Relaxed structures from a DFT study of Ni on Ta's site in LiTaO3 (R3c)

They can include metastable forms and reference structures, such as a clean host or a free molecule. Learned potentials proposed many of the starting structures, and made any amorphous part.

A periodic cell (Li16NiO48Ta15, charge -1), relaxed in HSE06 with forces of up to 0.19 eV/Å left:
80
Lattice="5.1374 -8.8982 0 -5.1374 -8.8982 0 -5.1374 -2.9661 -9.201" pbc="T T T"
Li -5.131 -11.835 -9.159
Li -7.684 -7.433 -9.158
Li -2.592 -7.419 -9.157
Li 0 -11.855 -9.068
Ta -5.14 -14.831 -8.482
Ta -7.761 -10.407 -8.461
Ta -2.525 -10.415 -8.461
Ta -5.131 -5.868 -8.455
O -4.142 -16.135 -7.48
O -6.77 -15.037 -7.485
O -1.625 -15.044 -7.506
O -4.505 -13.307 -7.487
O -6.707 -11.677 -7.501
O -4.188 -10.609 -7.508
O -7.094 -8.854 -7.514
O -1.944 -8.86 -7.508
O -4.129 -7.218 -7.507
O -4.209 -19.568 -7.433
O -1.5 -11.649 -7.425
O -4.568 -4.362 -7.424
Li -5.138 -8.904 -6.87
Li -2.479 -13.311 -6.828
Li -0.014 -8.985 -6.835
Li -2.639 -4.393 -6.824
Ni 0 -11.858 -6.253
Ta -2.564 -16.32 -6.189
Ta -5.142 -11.864 -6.187
Ta -2.573 -7.415 -6.191
O -3.558 -17.608 -5.197
O -3.165 -14.764 -5.223
O -6.174 -13.158 -5.218
O -0.954 -13.059 -5.17
O -3.52 -12.069 -5.198
O -0.566 -10.43 -5.174
O -5.766 -10.332 -5.218
O -3.572 -8.726 -5.216
O -0.934 -7.663 -5.215
O -6.07 -7.627 -5.211
O -3.196 -5.903 -5.203
O -3.622 -3.184 -5.164
Li -2.529 -10.405 -4.757
Li -5.134 -5.89 -4.673
Li -2.598 -19.288 -4.65
Li 0.018 -5.932 -4.559
Ta -2.543 -13.332 -3.912
Ta -0.001 -8.924 -3.907
Ta -2.6 -4.436 -3.907
Ta -5.137 -8.898 -3.849
Li 0.006 -11.859 -3.586
O -1.632 -18.011 -2.897
O -1.56 -14.646 -2.914
O -4.178 -13.567 -2.917
O 0.928 -13.572 -2.902
O -1.945 -11.814 -2.9
O -4.141 -10.197 -2.881
O 1.013 -10.199 -2.9
O -1.627 -9.113 -2.908
O -4.508 -7.374 -2.894
O 0.617 -7.382 -2.918
O -1.575 -5.729 -2.904
O -1.947 -2.916 -2.919
Li -2.576 -7.41 -2.263
Li 2.567 -7.422 -2.275
Li 0.01 -2.964 -2.25
Ta -0.019 -14.789 -1.577
Ta -2.522 -10.392 -1.585
Ta 2.539 -10.418 -1.579
Ta 0 -5.928 -1.573
O -1.01 -16.138 -0.609
O -3.56 -11.651 -0.572
O 1.958 -8.878 -0.577
O -3.187 -8.843 -0.611
O -1.022 -7.213 -0.591
O 1.626 -6.171 -0.591
O -3.538 -6.147 -0.568
O -0.598 -4.387 -0.605
O -0.936 -1.697 -0.601
O -0.661 -13.334 -0.542
O 1.605 -11.698 -0.541
O -0.947 -10.554 -0.536

A periodic cell (Li16NiO48Ta15, charge -2, net moment 1 μB), relaxed in HSE06 with forces of up to 0.16 eV/Å left:
80
Lattice="5.1374 -8.8982 0 -5.1374 -8.8982 0 -5.1374 -2.9661 -9.201" pbc="T T T"
Li -5.137 -11.825 -9.164
Li -7.66 -7.434 -9.163
Li -2.599 -7.441 -9.161
Li 0.007 -11.897 -9.03
Ta -5.139 -14.831 -8.481
Ta -7.763 -10.406 -8.459
Ta -2.518 -10.42 -8.456
Ta -5.117 -5.908 -8.48
O -4.146 -16.137 -7.479
O -1.623 -15.056 -7.509
O -6.771 -15.039 -7.489
O -4.498 -13.311 -7.484
O -6.698 -11.678 -7.503
O -1.506 -11.662 -7.451
O -4.186 -10.609 -7.507
O -7.093 -8.857 -7.509
O -1.927 -8.868 -7.493
O -4.12 -7.267 -7.525
O -4.486 -4.455 -7.547
O -4.19 -19.557 -7.438
Li -5.138 -8.904 -6.881
Li -2.451 -13.318 -6.831
Li -0.011 -9.01 -6.799
Li -2.656 -4.389 -6.847
Ni 0.002 -11.87 -6.263
Ta -2.567 -16.314 -6.189
Ta -5.138 -11.864 -6.187
Ta -2.572 -7.41 -6.188
O -3.561 -17.593 -5.192
O -3.171 -14.761 -5.224
O -6.165 -13.159 -5.219
O -0.978 -13.075 -5.154
O -3.523 -12.059 -5.195
O -5.77 -10.331 -5.219
O -3.57 -8.721 -5.208
O -6.068 -7.622 -5.208
O -0.941 -7.602 -5.196
O -3.213 -5.9 -5.214
O -0.621 -10.304 -5.087
O -3.606 -3.195 -5.147
Li -0.003 -14.778 -4.675
Li -2.54 -10.391 -4.686
Li 2.519 -10.387 -4.653
Li 0.014 -5.917 -4.524
Ta -2.525 -13.328 -3.917
Ta -5.142 -8.894 -3.851
Ta -0.041 -8.931 -3.906
Ta -2.611 -4.419 -3.918
Li -0.001 -11.833 -3.632
O -1.63 -18.004 -2.893
O -1.567 -14.649 -2.896
O -4.177 -13.554 -2.925
O 0.923 -13.573 -2.903
O -1.936 -11.791 -2.916
O -4.137 -10.193 -2.891
O 1.014 -10.185 -2.892
O -4.508 -7.373 -2.894
O 0.632 -7.341 -2.913
O -1.576 -5.728 -2.921
O -1.945 -2.913 -2.918
O -1.639 -9.066 -2.842
Li 2.547 -7.413 -2.263
Li 0.01 -2.982 -2.254
Li -2.57 -7.386 -2.241
Ta -0.018 -14.791 -1.576
Ta -2.527 -10.391 -1.576
Ta 2.537 -10.418 -1.579
Ta 0.008 -5.946 -1.593
O -0.999 -16.141 -0.603
O -3.556 -11.701 -0.627
O -3.205 -8.859 -0.592
O 1.957 -8.878 -0.578
O -1.023 -7.221 -0.598
O 1.636 -6.174 -0.593
O -3.529 -6.147 -0.579
O -0.619 -4.408 -0.638
O -0.94 -1.714 -0.62
O -0.658 -13.337 -0.538
O 1.6 -11.7 -0.54
O -0.952 -10.558 -0.527

A periodic cell (Li16NiO48Ta15, charge -3, net moment 2 μB), relaxed in HSE06 with forces of up to 0.10 eV/Å left:
80
Lattice="5.1374 -8.8982 0 -5.1374 -8.8982 0 -5.1374 -2.9661 -9.201" pbc="T T T"
Li -5.15 -11.809 -9.176
Li -2.608 -7.452 -9.173
Li -7.648 -7.427 -9.169
Li -0.001 -11.858 -8.976
Ta -5.14 -14.829 -8.483
Ta -7.744 -10.381 -8.475
Ta -2.553 -10.41 -8.471
Ta -5.119 -5.896 -8.473
O -4.189 -19.445 -7.554
O -1.612 -11.695 -7.552
O -4.472 -4.442 -7.552
O -4.143 -16.132 -7.482
O -6.767 -15.036 -7.484
O -1.623 -15.042 -7.492
O -4.503 -13.307 -7.489
O -6.71 -11.675 -7.489
O -4.223 -10.594 -7.516
O -1.94 -8.862 -7.496
O -7.068 -8.833 -7.52
O -4.122 -7.256 -7.515
Li -5.139 -8.896 -6.893
Li -2.435 -13.299 -6.813
Li -0.024 -9.029 -6.815
Li -2.676 -4.357 -6.807
Ni 0.002 -11.861 -6.281
Ta -2.573 -16.312 -6.185
Ta -5.137 -11.871 -6.184
Ta -2.567 -7.41 -6.183
O -3.555 -17.614 -5.203
O -3.213 -14.793 -5.207
O -6.127 -13.178 -5.205
O -3.517 -12.061 -5.202
O -5.768 -10.334 -5.209
O -3.569 -8.725 -5.204
O -6.071 -7.623 -5.201
O -0.937 -7.614 -5.201
O -3.203 -5.904 -5.207
O -1.03 -13.178 -5.089
O -0.624 -10.315 -5.085
O -3.482 -3.195 -5.086
Li -2.533 -10.406 -4.681
Li 0.007 -14.784 -4.648
Li 2.534 -10.392 -4.64
Li 0.002 -5.929 -4.49
Ta -2.512 -13.351 -3.912
Ta -5.139 -8.897 -3.854
Ta -0.033 -8.942 -3.91
Ta -2.595 -4.393 -3.907
Li 0 -11.858 -3.694
O -1.629 -18.01 -2.896
O -4.218 -13.557 -2.923
O 0.918 -13.578 -2.912
O -1.948 -11.796 -2.912
O -4.138 -10.193 -2.888
O 1.029 -10.209 -2.91
O -4.511 -7.374 -2.898
O 0.642 -7.36 -2.922
O -1.561 -5.77 -2.923
O -1.906 -2.935 -2.852
O -1.591 -14.667 -2.849
O -1.632 -9.078 -2.845
Li -2.548 -7.375 -2.238
Li 2.526 -7.411 -2.238
Li 0.024 -2.998 -2.236
Ta -0.015 -14.793 -1.57
Ta -2.527 -10.387 -1.577
Ta 2.541 -10.413 -1.571
Ta -0.001 -5.928 -1.619
O -0.997 -16.133 -0.603
O -3.56 -11.701 -0.626
O -3.196 -8.859 -0.603
O 1.921 -8.856 -0.63
O -1.009 -7.232 -0.625
O 1.633 -6.152 -0.624
O -3.497 -6.123 -0.626
O -0.623 -4.403 -0.624
O -0.942 -1.693 -0.599
O -0.652 -13.333 -0.533
O 1.602 -11.691 -0.531
O -0.952 -10.559 -0.527

A periodic cell (Li16NiO48Ta15, net moment 1 μB), relaxed in HSE06 with forces of up to 0.17 eV/Å left:
80
Lattice="5.1374 -8.8982 0 -5.1374 -8.8982 0 -5.1374 -2.9661 -9.201" pbc="T T T"
Li -7.69 -7.425 -9.162
Li -2.601 -7.432 -9.15
Li -5.119 -11.871 -9.145
Li -0.007 -11.875 -9.114
Ta -5.162 -14.845 -8.493
Ta -7.763 -10.408 -8.454
Ta -2.521 -10.415 -8.454
Ta -5.122 -5.867 -8.457
O -4.132 -16.105 -7.468
O -6.777 -15.038 -7.488
O -1.613 -15.011 -7.496
O -4.534 -13.293 -7.507
O -6.718 -11.666 -7.473
O -4.183 -10.615 -7.498
O -1.94 -8.859 -7.509
O -7.099 -8.841 -7.52
O -4.128 -7.217 -7.503
O -4.531 -4.334 -7.467
O -4.226 -19.532 -7.441
O -1.497 -11.673 -7.43
Li -2.616 -13.335 -7.003
Li -5.132 -8.905 -6.864
Li -0.021 -8.962 -6.828
Li -2.634 -4.407 -6.83
Ni 0.05 -11.827 -6.308
Ta -2.542 -16.316 -6.196
Ta -5.137 -11.868 -6.186
Ta -2.582 -7.427 -6.188
O -3.548 -17.572 -5.186
O -3.089 -14.71 -5.228
O -6.158 -13.16 -5.196
O -0.77 -13.071 -5.225
O -3.477 -12.094 -5.219
O -0.537 -10.434 -5.178
O -5.756 -10.339 -5.212
O -3.565 -8.733 -5.207
O -0.93 -7.663 -5.226
O -6.054 -7.644 -5.219
O -3.184 -5.903 -5.202
O -3.608 -3.167 -5.188
Li -2.503 -10.42 -4.715
Li 2.54 -10.383 -4.638
Li -5.086 -6.008 -4.587
Li -0.03 -5.968 -4.587
Ta -0.001 -8.905 -3.914
Ta -2.594 -4.452 -3.903
Ta -2.686 -13.336 -3.827
Ta -5.142 -8.919 -3.846
Li 0.04 -11.787 -3.425
O -1.631 -18.016 -2.896
O -1.584 -14.615 -2.922
O 0.892 -13.56 -2.938
O -4.249 -13.526 -2.877
O -1.923 -11.813 -2.948
O -4.136 -10.208 -2.881
O 1.018 -10.168 -2.888
O -1.627 -9.118 -2.92
O -4.526 -7.363 -2.91
O 0.602 -7.344 -2.926
O -1.6 -5.732 -2.878
O -1.968 -2.92 -2.92
Li -2.604 -7.43 -2.285
Li 2.559 -7.43 -2.274
Li -0.047 -2.929 -2.213
Ta -0.021 -14.794 -1.579
Ta -2.526 -10.387 -1.585
Ta 2.538 -10.42 -1.569
Ta -0.036 -5.965 -1.522
O -1.023 -16.131 -0.621
O -3.556 -11.666 -0.586
O -0.948 -10.561 -0.554
O 1.966 -8.88 -0.564
O -3.182 -8.846 -0.612
O -1.023 -7.251 -0.567
O -3.54 -6.152 -0.578
O 1.611 -6.175 -0.587
O -0.61 -4.402 -0.579
O -0.924 -1.709 -0.616
O -0.663 -13.334 -0.546
O 1.602 -11.696 -0.539

A periodic cell (Li16NiO48Ta15, charge -5), relaxed in HSE06:
80
Lattice="5.1374 -8.8982 0 -5.1374 -8.8982 0 -5.1374 -2.9661 -9.201" pbc="T T T"
Li -5.129 -11.806 -9.171
Li -2.592 -7.459 -9.17
Li -0.002 -11.848 -8.924
Ta -5.122 -14.857 -8.542
Ta -7.745 -10.362 -8.482
Ta -2.531 -10.442 -8.504
Ta -5.113 -5.889 -8.478
O -4.201 -19.407 -7.582
O -1.602 -11.739 -7.566
O -4.431 -4.439 -7.576
O -4.125 -16.148 -7.49
O -6.781 -15.042 -7.489
O -1.617 -15.03 -7.48
O -6.733 -11.665 -7.478
O -4.244 -10.589 -7.518
O -7.049 -8.828 -7.521
O -4.136 -7.263 -7.519
O -4.556 -13.323 -7.444
O -1.982 -8.891 -7.44
Li -5.12 -8.904 -6.893
Li -2.408 -13.292 -6.803
Li -0.053 -9.052 -6.815
Li -2.681 -4.328 -6.781
Ni 0.006 -11.864 -6.282
Ta -2.583 -16.301 -6.193
Ta -5.109 -11.874 -6.229
Ta -2.533 -7.392 -6.227
O -3.554 -17.629 -5.211
O -3.232 -14.801 -5.2
O -6.129 -13.138 -5.156
O -3.491 -12.057 -5.201
O -5.781 -10.33 -5.195
O -3.572 -8.691 -5.158
O -6.081 -7.617 -5.203
O -0.912 -7.606 -5.206
O -3.219 -5.895 -5.201
O -1.035 -13.238 -5.091
O -0.654 -10.307 -5.076
O -3.479 -3.166 -5.086
Li -2.547 -10.375 -4.659
Li -5.12 -5.907 -4.622
Li -2.585 -1.498 -4.633
Li -0.014 -5.904 -4.488
Ta -2.511 -13.336 -3.917
Ta -5.125 -8.928 -3.906
Ta -0.027 -8.941 -3.921
Ta -2.598 -4.419 -3.948
Li 0.023 -11.857 -3.722
O -1.643 -18.018 -2.899
O -4.231 -13.557 -2.927
O 0.885 -13.569 -2.92
O -1.93 -11.794 -2.911
O -4.126 -10.213 -2.895
O 1.022 -10.212 -2.918
O -4.559 -7.392 -2.861
O 0.652 -7.364 -2.917
O -1.55 -5.796 -2.927
O -1.618 -14.668 -2.835
O -1.634 -9.074 -2.843
O -1.953 -2.981 -2.787
Li -2.552 -7.366 -2.24
Li 2.53 -7.414 -2.214
Li 0.004 -3.005 -2.237
Ta 0.007 -14.802 -1.621
Ta -2.532 -10.379 -1.579
Ta 2.58 -10.394 -1.612
Ta -0.002 -5.929 -1.627
O -3.461 -6.116 -0.654
O -0.998 -16.108 -0.555
O -3.552 -11.719 -0.638
O -3.2 -8.86 -0.603
O 1.902 -8.851 -0.616
O -1.001 -7.246 -0.628
O 1.631 -6.147 -0.629
O -0.626 -4.408 -0.62
O -0.911 -1.693 -0.605
O -0.65 -13.332 -0.531
O 1.608 -11.647 -0.485
O -0.958 -10.545 -0.527
Li -2.521 -4.438 -0.003

A periodic cell (Li16NiO48Ta15, charge -5, net moment 2 μB), relaxed in HSE06 with forces of up to 0.17 eV/Å left:
80
Lattice="5.1374 -8.8982 0 -5.1374 -8.8982 0 -5.1374 -2.9661 -9.201" pbc="T T T"
Li -5.135 -11.82 -9.195
Li -2.573 -7.468 -9.193
Li -0.001 -11.848 -8.884
Ta -5.121 -14.862 -8.531
Ta -7.726 -10.364 -8.476
Ta -2.54 -10.438 -8.515
Ta -5.124 -5.912 -8.474
O -4.178 -19.449 -7.561
O -1.593 -11.711 -7.557
O -4.472 -4.446 -7.564
O -4.122 -16.168 -7.515
O -6.791 -15.03 -7.516
O -1.641 -15.05 -7.513
O -4.547 -13.334 -7.461
O -6.705 -11.684 -7.513
O -4.244 -10.587 -7.527
O -1.988 -8.869 -7.469
O -7.037 -8.843 -7.511
O -4.146 -7.265 -7.522
Li -5.109 -8.909 -6.911
Li -2.388 -13.297 -6.815
Li -0.072 -9.086 -6.83
Li -2.683 -4.326 -6.815
Ta -2.594 -16.311 -6.19
Ta -5.096 -11.881 -6.235
Ni -0.002 -11.865 -6.236
Ta -2.518 -7.39 -6.234
O -3.543 -17.641 -5.21
O -3.233 -14.818 -5.205
O -1.067 -13.255 -5.186
O -6.104 -13.147 -5.16
O -3.48 -12.057 -5.205
O -5.772 -10.336 -5.211
O -0.66 -10.254 -5.181
O -3.565 -8.682 -5.168
O -6.078 -7.618 -5.211
O -0.909 -7.589 -5.212
O -3.219 -5.891 -5.213
O -3.429 -3.181 -5.186
Li -2.527 -10.373 -4.67
Li 0.014 -14.778 -4.635
Li -2.585 -1.52 -4.64
Li -0.008 -5.903 -4.494
Ta -2.611 -4.393 -3.994
Ta -2.476 -13.329 -3.938
Ta -0.044 -8.977 -3.94
Ta -5.12 -8.926 -3.94
O -1.651 -18.001 -2.915
O -1.587 -14.672 -2.875
O -4.205 -13.564 -2.944
O 0.903 -13.56 -2.907
O -1.905 -11.814 -2.892
O -4.124 -10.233 -2.913
O 0.99 -10.216 -2.897
O -1.656 -9.091 -2.879
O -4.553 -7.411 -2.853
O 0.638 -7.374 -2.938
O -1.552 -5.774 -2.935
O -1.958 -2.941 -2.839
Li 0.033 -11.877 -2.304
Li -2.531 -7.36 -2.26
Li -0.004 -3.035 -2.269
Li 2.523 -7.396 -2.243
Ta -0.005 -5.936 -1.66
Ta 0.029 -14.841 -1.634
Ta -2.582 -10.373 -1.593
Ta 2.618 -10.367 -1.634
O -0.633 -13.301 -0.598
O -3.56 -11.719 -0.636
O 1.569 -11.649 -0.566
O -0.941 -10.586 -0.608
O -3.201 -8.872 -0.597
O 1.912 -8.844 -0.629
O -1.008 -7.251 -0.645
O -3.457 -6.136 -0.633
O 1.629 -6.145 -0.648
O -0.628 -4.403 -0.643
O -0.913 -1.695 -0.608
O -0.999 -16.095 -0.549
Li -2.526 -4.429 -0.034

A periodic cell (Li16NiO48Ta15, charge +1, net moment 2 μB), relaxed in HSE06 with forces of up to 0.17 eV/Å left:
80
Lattice="5.1374 -8.8982 0 -5.1374 -8.8982 0 -5.1374 -2.9661 -9.201" pbc="T T T"
Li -2.591 -16.309 -9.177
Li -5.123 -11.868 -9.163
Li -2.571 -7.423 -9.176
Li -0.002 -11.858 -9.127
Ta -5.157 -14.826 -8.486
Ta -7.74 -10.411 -8.453
Ta -2.533 -10.426 -8.454
Ta -5.124 -5.888 -8.46
O -4.235 -19.548 -7.456
O -4.107 -16.098 -7.509
O -6.767 -15.058 -7.502
O -1.607 -15.005 -7.486
O -4.523 -13.289 -7.528
O -6.699 -11.676 -7.504
O -1.492 -11.709 -7.468
O -4.178 -10.614 -7.5
O -1.913 -8.877 -7.515
O -7.102 -8.849 -7.511
O -4.122 -7.222 -7.509
O -4.494 -4.343 -7.499
Li -5.092 -17.762 -6.954
Li -2.628 -13.336 -6.969
Li -5.136 -8.914 -6.878
Li -2.59 -4.427 -6.84
Ni 0.063 -11.909 -6.359
Ta -2.539 -16.316 -6.192
Ta -5.134 -11.861 -6.181
Ta -2.587 -7.455 -6.194
O -0.758 -13.149 -5.265
O -0.601 -10.576 -5.251
O -3.553 -3.221 -5.289
O -3.585 -17.593 -5.215
O -3.11 -14.725 -5.228
O -6.152 -13.163 -5.219
O -3.476 -12.103 -5.224
O -5.762 -10.339 -5.219
O -3.578 -8.746 -5.218
O -0.919 -7.743 -5.243
O -6.056 -7.639 -5.22
O -3.15 -5.938 -5.189
Li 2.506 -10.414 -4.662
Li -2.597 -10.422 -4.587
Li -5.062 -6.015 -4.566
Li -0.056 -5.925 -4.594
Ta -5.155 -8.913 -3.871
Ta -2.615 -4.427 -3.919
Ta -2.653 -13.341 -3.833
Ta 0.053 -8.812 -3.833
O -1.91 -11.801 -2.965
O -1.615 -9.118 -2.952
O -1.969 -2.892 -2.958
O -1.646 -17.998 -2.909
O -1.57 -14.623 -2.93
O 0.915 -13.569 -2.921
O -4.217 -13.52 -2.867
O -4.132 -10.213 -2.91
O 0.991 -10.197 -2.926
O -4.521 -7.367 -2.921
O 0.652 -7.325 -2.906
O -1.557 -5.708 -2.899
Li 0.003 -11.867 -2.284
Li -2.586 -7.403 -2.305
Li -0.047 -2.926 -2.259
Li 2.595 -7.4 -2.233
Ta -0.007 -14.825 -1.581
Ta -2.557 -10.373 -1.593
Ta 2.566 -10.396 -1.589
Ta -0.046 -5.912 -1.503
O -1.03 -16.135 -0.63
O -0.636 -13.296 -0.618
O -3.563 -11.658 -0.593
O 1.561 -11.688 -0.623
O -0.931 -10.589 -0.622
O 1.958 -8.864 -0.595
O -3.178 -8.839 -0.631
O -1.032 -7.233 -0.586
O -3.544 -6.157 -0.566
O 1.6 -6.153 -0.573
O -0.641 -4.376 -0.574
O -0.93 -1.705 -0.623

A periodic cell (Li16NiO48Ta15, charge +3, net moment 2 μB), relaxed in HSE06 with forces of up to 0.16 eV/Å left:
80
Lattice="5.1374 -8.8982 0 -5.1374 -8.8982 0 -5.1374 -2.9661 -9.201" pbc="T T T"
Li -2.631 -16.357 -9.121
Li -5.113 -11.93 -9.127
Li -2.572 -7.412 -9.111
Ta -5.16 -14.868 -8.497
Ta -7.729 -10.395 -8.458
Ta -2.545 -10.416 -8.455
Ta -5.19 -6.02 -8.506
O -4.341 -19.346 -7.642
O -1.504 -11.82 -7.606
O -4.189 -10.679 -7.468
O -7.131 -8.842 -7.474
O -4.13 -7.256 -7.469
O -4.142 -16.077 -7.398
O -6.742 -15.128 -7.43
O -1.61 -15.006 -7.427
O -4.606 -13.34 -7.438
O -6.807 -11.674 -7.396
O -1.942 -8.934 -7.435
O -4.444 -4.456 -7.448
Li -2.679 -13.39 -6.998
Li -7.645 -13.471 -6.917
Li -0.006 -8.833 -6.851
Ni 0.09 -11.848 -6.784
Li -5.157 -8.93 -6.845
Ta -5.166 -11.85 -6.15
Ta -2.532 -16.328 -6.129
Ta -2.62 -7.484 -6.147
Li -5.149 -14.873 -5.57
O 1.218 -11.764 -5.281
O -3.116 -14.7 -5.199
O -6.239 -13.174 -5.193
O -3.516 -12.134 -5.16
O -5.796 -10.34 -5.179
O -3.592 -8.775 -5.161
O -0.942 -7.743 -5.183
O -6.049 -7.642 -5.165
O -3.184 -5.896 -5.182
O -3.585 -17.552 -5.112
O -0.628 -10.438 -5.076
O -0.099 -11.715 -4.856
Li -2.633 -10.44 -4.481
Li 2.562 -10.274 -4.468
Li -5.024 -6.123 -4.404
Ta -5.156 -8.942 -3.834
Ta -2.469 -4.637 -3.759
Ta -2.849 -13.382 -3.717
Ta 0.026 -8.765 -3.744
O -1.58 -14.582 -2.961
O 0.906 -13.596 -2.974
O -1.649 -18.062 -2.869
O -2.001 -11.84 -2.924
O -4.144 -10.217 -2.851
O 0.982 -10.198 -2.881
O -4.549 -7.385 -2.887
O -2.022 -2.973 -2.942
O -1.619 -9.108 -2.843
O 0.707 -7.343 -2.751
O -4.356 -13.5 -2.72
O -1.607 -5.877 -2.749
Li -0.045 -11.898 -2.373
Li -2.469 -16.334 -2.27
Li -2.663 -7.513 -2.216
Li -0.107 -2.874 -2.243
Ta -0.009 -14.812 -1.574
Ta 2.512 -10.426 -1.556
Ta -2.569 -10.409 -1.541
Ta -0.005 -6.009 -1.422
O -1.083 -16.124 -0.678
O -0.666 -13.313 -0.59
O 1.555 -11.745 -0.565
O -0.942 -10.609 -0.565
O -3.212 -8.861 -0.59
O 1.933 -8.913 -0.553
O -3.523 -6.147 -0.61
O -0.939 -1.78 -0.637
O -3.575 -11.692 -0.533
O -1 -7.306 -0.492
O 1.616 -6.143 -0.48
O -0.701 -4.471 -0.489
Li -5.203 -8.903 -0.362

A periodic cell (Li16NiO48Ta15, charge -2, net moment 3 μB), relaxed in HSE06 with forces of up to 0.16 eV/Å left:
80
Lattice="5.1374 -8.8982 0 -5.1374 -8.8982 0 -5.1374 -2.9661 -9.201" pbc="T T T"
Li -2.587 -7.447 -9.197
Li 0.005 -11.877 -8.939
Ta -5.139 -14.832 -8.476
Ta -7.738 -10.386 -8.468
Ta -2.55 -10.41 -8.465
Ta -5.121 -5.907 -8.466
O -4.177 -19.506 -7.51
O -4.143 -16.142 -7.509
O -1.637 -15.059 -7.526
O -6.771 -15.032 -7.514
O -4.492 -13.308 -7.517
O -6.688 -11.684 -7.521
O -1.56 -11.663 -7.513
O -4.206 -10.593 -7.517
O -7.069 -8.85 -7.521
O -1.941 -8.844 -7.528
O -4.13 -7.253 -7.517
O -4.521 -4.428 -7.517
Li -5.136 -8.899 -6.906
Li -2.422 -13.308 -6.836
Li -0.034 -9.05 -6.825
Li -2.677 -4.356 -6.837
Ta -2.578 -16.314 -6.186
Ta -5.133 -11.878 -6.191
Ni 0.007 -11.873 -6.164
Ta -2.56 -7.409 -6.184
O -3.551 -17.621 -5.208
O -3.198 -14.793 -5.226
O -6.132 -13.17 -5.223
O -1.035 -13.171 -5.205
O -3.512 -12.06 -5.206
O -5.765 -10.336 -5.222
O -0.615 -10.306 -5.199
O -3.565 -8.727 -5.217
O -6.067 -7.626 -5.218
O -0.936 -7.619 -5.217
O -3.207 -5.905 -5.215
O -3.489 -3.206 -5.2
Li -0.002 -14.774 -4.672
Li -2.515 -10.405 -4.659
Li 2.526 -10.412 -4.655
Li 0.004 -5.936 -4.51
Ta -2.498 -13.334 -3.923
Ta -0.027 -8.97 -3.924
Ta -5.139 -8.899 -3.886
Ta -2.613 -4.395 -3.924
O -1.629 -17.998 -2.911
O -1.558 -14.664 -2.902
O -4.181 -13.572 -2.945
O 0.931 -13.559 -2.9
O -1.933 -11.814 -2.901
O -4.144 -10.207 -2.907
O 1.009 -10.21 -2.896
O -1.648 -9.106 -2.899
O -4.494 -7.379 -2.914
O 0.615 -7.378 -2.943
O -1.566 -5.733 -2.941
O -1.926 -2.91 -2.907
Li 0.002 -11.864 -2.294
Li -2.528 -7.38 -2.277
Li 2.516 -7.401 -2.277
Li 0.016 -3.018 -2.264
Ta -0.004 -14.846 -1.588
Ta -2.573 -10.371 -1.583
Ta 2.58 -10.38 -1.583
Ta 0.004 -5.937 -1.627
O -0.995 -16.135 -0.605
O -0.622 -13.305 -0.615
O -3.565 -11.693 -0.618
O 1.57 -11.687 -0.612
O -0.935 -10.594 -0.609
O -3.203 -8.864 -0.604
O 1.94 -8.857 -0.619
O -1.015 -7.23 -0.641
O 1.635 -6.163 -0.637
O -3.503 -6.142 -0.614
O -0.612 -4.399 -0.642
O -0.936 -1.694 -0.605
Li -0.011 -8.863 -0.003
Li -2.521 -4.452 -0.001

A periodic cell (Li16NiO48Ta15, charge +2, net moment 3 μB), relaxed in HSE06 with forces of up to 0.13 eV/Å left:
80
Lattice="5.1374 -8.8982 0 -5.1374 -8.8982 0 -5.1374 -2.9661 -9.201" pbc="T T T"
Li -2.57 -16.294 -9.163
Li -5.119 -11.921 -9.164
Li -2.564 -7.389 -9.154
Ta -5.146 -14.841 -8.491
Ta -7.733 -10.383 -8.471
Ta -2.575 -10.402 -8.476
Ta -5.106 -5.869 -8.47
O -4.333 -19.376 -7.649
O -1.598 -11.752 -7.593
O -4.446 -4.336 -7.637
O -4.091 -16.074 -7.493
O -6.772 -15.089 -7.52
O -1.596 -14.992 -7.485
O -4.581 -13.278 -7.523
O -4.226 -10.624 -7.507
O -1.935 -8.901 -7.474
O -7.092 -8.844 -7.504
O -4.116 -7.217 -7.5
O -6.81 -11.676 -7.411
Li -7.7 -13.427 -7.04
Li -2.667 -13.352 -7.007
Li -5.1 -17.684 -6.931
Li -5.138 -8.902 -6.875
Ni -0.024 -11.671 -6.622
Ta -2.503 -16.299 -6.191
Ta -5.163 -11.854 -6.177
Ta -2.594 -7.447 -6.194
O -0.709 -10.31 -5.273
O -3.567 -17.547 -5.203
O -3.055 -14.688 -5.221
O -6.213 -13.151 -5.185
O -0.124 -12.837 -5.177
O -3.494 -12.129 -5.218
O -5.77 -10.33 -5.207
O -3.573 -8.736 -5.201
O -0.917 -7.668 -5.234
O -6.031 -7.634 -5.206
O -3.164 -5.883 -5.195
O 1.033 -12.293 -5.104
Li -5.115 -14.873 -4.725
Li -2.601 -10.421 -4.582
Li -2.491 -19.067 -4.439
Li -5.043 -6.097 -4.427
Ta -5.12 -8.922 -3.861
Ta -2.762 -13.348 -3.765
Ta 0.023 -8.804 -3.841
Ta -2.479 -4.617 -3.765
O -1.543 -14.583 -2.965
O -1.914 -11.81 -2.998
O 1 -10.224 -2.997
O -2.011 -2.941 -2.99
O -1.644 -18.03 -2.932
O 0.967 -13.613 -2.882
O -4.119 -10.225 -2.911
O -1.609 -9.1 -2.905
O -4.519 -7.379 -2.905
O 0.673 -7.321 -2.89
O -4.317 -13.525 -2.847
O -1.556 -5.882 -2.827
Li -2.508 -16.316 -2.296
Li 0.005 -11.884 -2.29
Li -2.624 -7.506 -2.23
Li -0.069 -2.91 -2.21
Ta -0.006 -14.831 -1.555
Ta -2.548 -10.391 -1.592
Ta 2.536 -10.392 -1.591
Ta -0.005 -5.968 -1.434
O -1.057 -16.142 -0.664
O -0.948 -1.747 -0.679
O -0.64 -13.31 -0.6
O -3.562 -11.703 -0.642
O 1.547 -11.696 -0.627
O -0.926 -10.611 -0.624
O 1.911 -8.867 -0.636
O -3.161 -8.848 -0.639
O -3.499 -6.148 -0.608
O 1.653 -6.112 -0.575
O -0.655 -4.43 -0.579
O -0.979 -7.288 -0.516
Li -5.15 -8.916 -0.073
